Crystal  Symmetry  Method  Computed energy band gap [eV]  expt.
tetragonal B1 Be15 Cu8 Ga8 Te32  P-4  HSEsol  0.00  -
tetragonal Mg1 Te4 Zn3  P-4m2  r²SCAN+rVV10  2.00  Mg1 Te4 Zn3 (alloy, F-43m): band gap = 2.4 eV (UV-vis-NIR transmittance)
tetragonal Be2 Ca1 N2  I4/mcm  r²SCAN+rVV10  2.94  -
tetragonal Au1 Te4 Y5  I4/m  HSE06  0.00  -
petedunnite (CaZnSi2O6)  C2/c  DD-r²SCANH with spin-orbit coupling  8.09  -
La2MgO2Se2  P-4m2  DD-r²SCANH with spin-orbit coupling  4.22  -
Ba2(O2)F2  C2/m  r²SCAN+rVV10  3.81  -
tetragonal Au1 Hf15 Ir16 La8  P-4m2  r2SCAN  0.00  -
monoclinic Li1 O12 P3 Sb2  P21/c  DD-r²SCANH with spin-orbit coupling  5.89  -
MgBe2Te3  Cc  HSE06  2.79  -
monoclinic In1 La12 O48 Y11  Cm  HSE06  5.02  -
orthorhombic Cd1 Sb2 Zn1  P212121  HSE06  0.50  -